Computed values

| Compound | Space group | System | lab value | Theory | Remark | Result |
|---|---|---|---|---|---|---|
| TaNbN2 | P-6m2 | +4.5% uniaxial strain along [11-20] | - | LDA | - | volume 10.8 Å³ per atom |
| t-ZrO2 | - | +2.4% uniaxial strain along [001] | unstrained ZrO2 (tetragonal, P42/nmc): band gap 5.8 eV | HSE06@PBE | - | computed band gap 6.17 eV |
| Ga6Al2P7As | P3m1 | - | - | WC | - | computed smallest direct gap 1.268 eV |
| Mg2SnSiN4 | I-4 | - | - | MACE-MPA-0+D3(BJ) (machine-learned potential) | - | volume 12.3 Å³ per atom |
| WMoO6 | P4mm | - | - | rSCAN | - | computed smallest direct gap 0.479 eV |
| Na2Ti2VO7 | P21/m | - | - | PBE+U | - | magnetic moment 0.08 μB per atom |
| TiVO4 | I-4m2 | started as Imm2 | - | SCAN | - | density of states within about 0.2 eV of the Fermi level 0.504 states/eV per atom; spin polarisation near the Fermi level 99.92 %; largest spin moment on one atom 1.030 μB |
| W2GeSi3 | C2/m | +1.5% uniaxial strain along [100], other dimensions held | - | PBEsol | - | density of states within about 0.4 eV of the Fermi level 0.176 states/eV per atom; energy relative to the unstrained cell 4.693 meV/atom; uniaxial stress, positive in tension 7.110 GPa |
| Zr4S5Se3 | P3m1 | - | - | PBE+D3(BJ) | - | formation energy -1.56 eV per atom |
| Hf9W3CrAs | P6_3/mmc | - | - | PBE | - | formation energy -0.24 eV per atom |
| rhombohedral CrCl3 | R-3 | -1.5% uniaxial strain along [11-20] | unstrained CrCl3 (P3212): volume 22.60 Å³/atom (diffraction) | rVV10 | - | volume 22.1 Å³ per atom |
| CaMgF4 | P4/mmm | +2% biaxial strain in the (100) plane | - | PBE | - | computed band gap 5.98 eV |
| GaAlO3 | Cm | +1.6% uniaxial strain along [001], other dimensions held | - | PET-OMat-S+D3(BJ) (machine-learned potential) | - | energy relative to the unstrained cell 2.964 meV/atom; uniaxial stress, positive in tension 5.612 GPa |
| CoNiSi2 | Pmm2 | -1.5% uniaxial strain along [001] | - | PBEsol | - | magnetic moment 0.06 μB per atom |
| Ga2AlSb3 | P3m1 | +1.6% biaxial strain in the (0001) plane | - | PBE | - | lattice constant a 4.453 Å; lattice constant c 21.57 Å; density 4.766 g/cm³; mean distance to the nearest neighbour 2.709 Å; shortest distance from Sb to its first shell of neighbours 2.704 Å; longest distance from Sb to its first shell of neighbours 2.720 Å |
| Ba3Sr3Mn2N6 | P-6 | - | - | revPBE | doubtful: it includes the strain energy of another functional's geometry | formation energy -0.83 eV per atom |
| ZnCTe2 | R3m | - | - | rev-vdW-DF2 | - | volume 22.1 Å³ per atom |
| FePd3Cu3Al | P-4m2 | +2.4% biaxial strain in the (001) plane, other dimensions held | - | PBEsol | - | density of states within about 0.2 eV of the Fermi level 0.668 states/eV per atom; spin polarisation near the Fermi level -63.08 %; largest spin moment on one atom 3.147 μB; mean in-plane stress, positive in tension 8.038 GPa |
| GaAl5P3As3 | P3m1 | - | - | PET-OMat-S (machine-learned potential) | - | formation energy -0.52 eV per atom |
| Cd2InVO6 | C2/m | -1% uniaxial strain along [001] | - | MACE-MPA-0 (machine-learned potential) | - | energy relative to the unstrained cell 0.790 meV/atom; uniaxial stress, positive in tension -2.073 GPa |
| Ba3TiO5 | I4/mcm | -1% biaxial strain in the (110) plane | - | PBE | doubtful | electron effective mass 1.13 electron masses |
| Ca2Mg4AsBi3 | Cm | - | - | PBE | - | volume 28.9 Å³ per atom |
| Ni4SiGe3 | Pm | -0.8% biaxial strain in the (100) plane | - | r2SCAN | - | longest distance from Si to its first shell of neighbours 2.415 Å; strain normal to the (100) plane 0.706 % |
| SrMgSe2 | R-3m | +1.5% biaxial strain in the (0001) plane, other dimensions held | - | PBEsol | - | lowest optical phonon at the zone centre (negative if imaginary) 109.9 cm⁻¹ |
| CeCu2Ge2 | I4/mmm | +1.5% biaxial strain in the (001) plane | - | PET-OMat-S (machine-learned potential) | - | energy relative to the unstrained cell 2.870 meV/atom; mean in-plane stress, positive in tension 1.621 GPa |
| Ti4MgZnS8 | F-43m | on the lattice of Sc4MgZnS8 | - | PBEsol | doubtful | largest spin moment on one atom 0.581 μB |
| Mo2SSe3 | P3m1 | - | - | HSE06 | - | computed band gap 1.20 eV |
| MgHgS2 | R3m | - | - | SevenNet-l3i5 (machine-learned potential) | - | bulk modulus 48 GPa |
| Nb3V3As2 | R32 | +0.8% uniaxial strain along [11-20] | - | r2SCAN | doubtful | density of states within about 0.2 eV of the Fermi level 0.496 states/eV per atom |
| InGaSb2 | Cm | - | - | MACE-MPA-0 (machine-learned potential) | - | lowest optical phonon at the zone centre (negative if imaginary) 39.80 cm⁻¹ |
| TiTa2NbC4 | Cm | -3% biaxial strain in the (010) plane | - | PBEsol | - | lattice constant a 10.04 Å; lattice constant b 3.180 Å; lattice constant c 5.239 Å; density 11.11 g/cm³; mean distance to the nearest neighbour 2.122 Å; shortest distance from Ti to its first shell of neighbours 2.111 Å |
| cubic BaMoO3 | - | - | - | PBEsol | - | bulk modulus 197 GPa |